First-principles data

Calculations on UIrSi (Pnma) (+1% biaxial strain in the (001) plane) with MACE-MPA-0 (machine-learned potential) yield a volume of 18.1 Å³ per atom.
With optB86b-vdW, we obtain for C10H12Br2CuN4O2 (P-1) (at p = 4 GPa) a largest spin moment on one atom of 0.000 μB.
Calculations on MgLa2MoO6 (R-3) with LAK yield a net magnetic moment of 0.20 μB per atom.
Calculations on Pt7Ni4 (P-1) with LDA yield a net magnetic moment of 0.44 μB per atom.
With AM05, we obtain for In2Al3As4Sb (Imm2) (remark: doubtful: it includes the strain energy of another functional's geometry) a formation energy of -0.25 eV per atom.
With r²SCAN+rVV10, we obtain for FeSi2 (Cmce) a volume of 12.2 Å³ per atom. Experimentally, it has a volume of 12.54 Å³/atom (diffraction).
Calculations on Mn4PtNi5 (C2/m) with r2SCAN yield a density of states within about 0.2 eV of the Fermi level of 0.415 states/eV per atom, a spin polarisation near the Fermi level of -22.47 % and a largest spin moment on one atom of 3.722 μB.
With PBEsol, we obtain for InGa2AlP4 (P-42m) a bulk modulus of 80 GPa.